Simulation summary

wurtzite ZnTe (P63mc), -2.4% biaxial strain in the (10-10) plane / N12 / mean atomic volume 27.4 A^3/atom; vs experiment: unstrained ZnTe (P63mc): volume 27.59 Å³/atom (diffraction)
pyrite-type PdSe₂, under an applied pressure of 4 GPa / WC / mean atomic volume 18.8 A^3/atom; vs experiment: PdSe2 (Pbca) at ambient pressure: volume 21.20 Å³/atom (diffraction)